First-principles data

PdAl in R-3m was studied in r2SCAN, where its second-order elastic constant C13 equals 104.4 GPa, its second-order elastic constant C33 equals 333.4 GPa, its second-order elastic constant C44 equals 57.54 GPa, its isotropic Poisson ratio (VRH) equals 0.335, its isotropic aggregate VP equals 5.562 km s⁻¹ and its polycrystalline shear wave velocity equals 2.768 km s⁻¹.
Within PBE, TiNbSi2 in P4/mmm is found to have a second-order elastic constant C13 of 44.62 GPa, a second-order elastic constant C33 of 311.3 GPa, a second-order elastic constant C44 of 15.50 GPa, an orientationally averaged unscreened plasma frequency of 3.922 eV, a ħω_p,ab of 3.887 eV and a free-carrier plasma energy in the c direction of 3.991 eV.
Within PBEsol, tetragonal HfGeO4 (hafnium germanate) in I-4m2 is found to have a second-order elastic constant C13 of 140.9 GPa, a second-order elastic constant C33 of 261.5 GPa, a second-order elastic constant C44 of 44.81 GPa, an isotropic Poisson ratio (VRH) of 0.355, an isotropic aggregate VP of 6.134 km s⁻¹ and a polycrystalline shear wave velocity of 2.909 km s⁻¹.
Within PBEsol, wurtzite indium monophosphide is found to have a second-order elastic constant C13 of 36.62 GPa, a second-order elastic constant C33 of 130.2 GPa, a second-order elastic constant C44 of 26.46 GPa, an isotropic Poisson ratio (VRH) of 0.294, a Vickers hardness (empirical model) of 4.825 GPa and an isotropic aggregate VP of 4.788 km s⁻¹. Experiment gives InP (F-43m) a Poisson's ratio of 0.292 (isotropic average of measured elastic constants). Experiment gives InP (sphalerite, F-43m) a Knoop hardness of 535 kgf/mm² (H15 load). Experiment gives InP (zincblende, F-43m) a longitudinal speed of sound of 5.13 km/s (300 K).